| Crystal | Symmetry | Case | experiment | Functional | Result |
|---|---|---|---|---|---|
| hexagonal ZnTe | P63mc | under uniaxial strain of +2% in the [11-20] direction | unstrained ZnTe (P63mc): volume = 27.59 Å³/atom (diffraction) | Stillinger-Weber (force field) | volume 28.6 Å³ per atom |
| Re5Si (rhenium silicide) | Cmmm | in the Re5Ga lattice | - | optB88-vdW | density of states within about 0.2 eV of the Fermi level 1.053 states/eV per atom |
| Ni-Ag-Cu-Ga compound Ni3AgCuGa3 | Pmm2 | +0.75% biaxial strain parallel to (100) | - | GGA-PBEsol | density of states within about 0.2 eV of the Fermi level 0.489 states/eV per atom; energy relative to the unstrained cell 0.843 meV/atom; mean in-plane stress, positive in tension 1.535 GPa |
| Co7Ni | P-6m2 | on the lattice of Co7Pd | - | GGA-PBEsol | density of states within about 0.2 eV of the Fermi level 0.880 states/eV per atom; spin polarisation near the Fermi level -62.75 %; largest spin moment on one atom 1.631 μB |
| C6H9N3S2 | P21 | - | - | rVV10 | calculated smallest direct gap 1.655 eV |
| Mn-Fe-Co-Ni compound MnFeCoNi | I-4m2 | - | - | DFT-LDA | formation energy 0.01 eV per atom |
| C3H3N7O3 | P-1 | +1.6% biaxial strain in the (100) plane, other dimensions held | - | r²SCAN+D3(BJ) | hole mass (harmonic mean over directions) 4.361 m_e; energy relative to the unstrained cell 0.507 meV/atom; mean in-plane stress, positive in tension 0.423 GPa |
| Fe-Pb compound Fe7Pb | I4/mmm | - | - | r²SCAN | transverse speed of sound in a polycrystal 2.153 km/s; elastic Debye temperature 305.1 K |
| Mo4Ge3Sn | Amm2 | under 1 GPa pressure | - | GGA-PBEsol | volume 19.6 Å³ per atom |
| Na2TlSbO4 | I-42m | - | - | GGA-PBEsol | formation energy -1.40 eV per atom |
| Fe-Pt-Co-Ni compound Fe5PtCoNi3 | P4mm | -1.6% biaxial strain parallel to (001) | - | GGA-PBEsol | density of states within about 0.2 eV of the Fermi level 0.826 states/eV per atom; spin polarisation near the Fermi level -38.04 %; largest spin moment on one atom 2.640 μB; energy relative to the unstrained cell 5.036 meV/atom; mean in-plane stress, positive in tension -4.564 GPa |
| Pb3GeSi10 | R3m | - | - | GGA-PBEsol | volume 23.8 Å³ per atom |
| ZrVGe (zirconium vanadium germanide) | I4/mmm | - | - | GGA-PBEsol | calculated band gap 0.00 eV |
| Ir8Ge (iridium germanide) | I4/mmm | - | - | PET-OMat-S (machine-learned potential) | lowest optical phonon at the zone centre (negative if imaginary) 59.19 cm⁻¹ |
| V-Pd compound VPd3 | Fmmm | +1% biaxial strain parallel to (001) | unstrained VPd3 (I4/mmm): volume = 14.34 Å³/atom (diffraction) | GGA-PBEsol | volume 14.2 Å³ per atom |
| GaAl4N2P3 | R3m | +0.8% biaxial strain parallel to (10-10) | - | GGA-PBEsol | volume 16.4 Å³ per atom |
| Kr | Im-3m | - | Kr (solid): band gap = 11.6 eV (between occupied and unoccupied single-particle bands) | B3PW91 | calculated band gap 9.22 eV |
| Ba2AlO4 (barium aluminum oxide) | I4/mmm | - | - | HSE | formation energy -2.50 eV per atom |
| V2AgO6 (vanadium silver oxide) | P-1 | under 8 GPa pressure | - | PBEsol+U | magnetic moment 0.00 μB per atom |
| Pt-Pd-Ni compound Pt2PdNi4 | R3m | non-spin-polarized | - | BEEF-vdW | density of states within about 0.4 eV of the Fermi level 2.091 states/eV per atom |
| TaAg6Sb | P4/mmm | - | - | r²SCAN | volume 18.4 Å³ per atom |
| KHfS2 | R-3m | - | - | PET-OMAD-S (machine-learned potential) | bulk modulus 64 GPa |
| Na2ScTiS4 (sodium scandium titanium sulfide) | P2/m | - | - | optPBE-vdW | spin polarisation near the Fermi level 87.28 %; largest spin moment on one atom 0.753 μB |
| Ge6TeSe3S2 | P1 | -3% equibiaxial strain in (001), other strain components zero | - | GGA-PBEsol | energy relative to the unstrained cell 19.60 meV/atom; mean in-plane stress, positive in tension -4.969 GPa |